## La6IrO12 in R-3
MACE-MPA-0+D3(BJ) (machine-learned potential) results
shear modulus (Hill average): 46.55 GPa
Young's modulus (Hill average): 123.5 GPa
elastic constant C11: 182.8 GPa
elastic constant C12: 96.15 GPa
elastic constant C13: 81.23 GPa
elastic constant C33: 183.1 GPa

## BaCu4As2 in R-3m
PBEsol results
volume: 17 Å³ per atom
observed: volume = 18.09 Å³/atom (diffraction)